| crystal | space group | system | theory | result | measured |
|---|---|---|---|---|---|
| zirconium lead oxide Zr3PbO8 | I-42m | neutral O vacancy (4-fold site), 24-atom cell | hybrid DFT (HSE06) | calculated largest gap near EF 3.286 eV; calculated energy gap between occupied and unoccupied states 3.286 eV | - |
| gallium aluminum phosphide Ga5Al3P8 | Pm | neutral antisite P on the Al sublattice (site 2 of 3), 32-atom cell | hybrid DFT (HSE06) | calculated largest gap near EF 0.481 eV | - |
| Ni2VPO7 | Cm | - | DSH | calculated largest gap near EF 4.575 eV; calculated energy gap between occupied and unoccupied states 4.575 eV; max. atomic spin moment ms 1.842 Bohr magnetons | - |
| LiAgCl2 | I-42d | - | HISS | calculated largest gap near EF 4.761 eV; calculated energy gap between occupied and unoccupied states 4.761 eV | - |
| yttrium scandate | R3 | Pb-on-Sc substitution (site 2 of 2), 1 in 8 | PBE0 | calculated largest gap near EF 3.208 eV; calculated energy gap between occupied and unoccupied states 2.019 eV; total spin moment ms of the cell 1 Bohr magnetons; max. atomic spin moment ms 0.188 Bohr magnetons | YScO3 (amorphous): band gap = 6.0 eV (film) |
| Cd3ZnS3Te | Cm | - | DFT (r2SCAN) | calculated largest gap near EF 0.719 eV; calculated energy gap between occupied and unoccupied states 0.719 eV | - |
| SnB2O3F2 | P31m | Al-on-Sn substitution, 1 in 8 | HISS | calculated largest gap near EF 3.566 eV; calculated energy gap between occupied and unoccupied states 3.566 eV; total spin moment ms of the cell 1 Bohr magnetons; max. atomic spin moment ms 0.198 Bohr magnetons | undoped SnB2O3F2 (P31m): band gap = 5.1 eV (powder, UV-vis reflectance) |
| CdHg2Se3 | Cc | Zn substituting for Hg (site 2 of 2), 1 in 12 | r2SCANh | calculated largest gap near EF 0.511 eV; calculated energy gap between occupied and unoccupied states 0.511 eV | - |